First-principles data

Q: What does r2SCAN give for VB (I41/amd) (at 10 GPa)?
A: The volume is 8.7 Å³ per atom.
As measured, VB (Cmcm) at ambient pressure has a volume of 9.16 Å³/atom (295 K, diffraction).

Task: estimate the WC result for cubic LaFeO3 (Pm-3m) (remark: doubtful).
Answer: volume 11.2 Å³ per atom
As measured, LaFeO3 (Pnma) has a volume of 12.11 Å³/atom (diffraction).

Q: What does HSE06+D3 give for Nb2Se9 (C2/c)?
A: The volume is 26.4 Å³ per atom.

Q: What does rev-vdW-DF2 give for WMo3Se8 (P-6m2)?
A: The volume is 20.5 Å³ per atom.

Q: What does r2SCAN give for Si4Ti2VZr (Pmmm)?
A: The volume is 14.9 Å³ per atom.

Q: What does PBEsol give for Cu3Rh (P63/mmc)?
A: The volume is 12.0 Å³ per atom.

Q: What does PBEsol give for Hf3Rh4Si4Ti (Cc)?
A: The volume is 15.1 Å³ per atom.

Task: estimate the HSE06 result for AlCuZr (P-62m).
Answer: volume 16.6 Å³ per atom